crystal; space group; expt.; theory; volume [Å³/atom]
NaTa2Si4N8; Pnnm; -; r2SCAN; 11.1
Lu₂Ta₂W₃Re₂; I4/mmm; -; r2SCAN+rVV10; 18.2
RbIn3Ta3WO12; R-3m; -; r2SCAN; 14.9
Sr₂MgSe₃; Cmc2₁; -; r2SCAN+rVV10; 28.2
MoGa₆Al₇Sb₆As₇O; P1; -; r2SCAN+rVV10; 24.6
YAcN₂; Pna2₁; -; r2SCANh; 21.1
Ti2InPb; P4/mmm; -; r2SCAN; 20.3
V2W2O11; Pnma; -; r2SCAN; 14.3
NiSeO4; Cmcm; volume 11.58 Å³/atom (diffraction); r2SCAN+rVV10; 11.4
Ho₃Cu₃AlSi₂; Cmc2₁; -; r2SCAN; 18.4
iridium disulfide; Pnma; -; r2SCAN+rVV10; 18.2
Tl₂CaSe₂; P3̄m1; -; rev-vdW-DF2; 30.6
Ba₄Bi₃; I4̄3d; volume 41.94 Å³/atom (diffraction); PBEsol; 41.2
CuHgCdTe₃; C2/m; -; r2SCAN+rVV10; 29.9
Ag3Ga2Te5; Imm2; -; r2SCAN; 30.7
Sc2BiSb; P4/mmm; -; r2SCAN; 26.3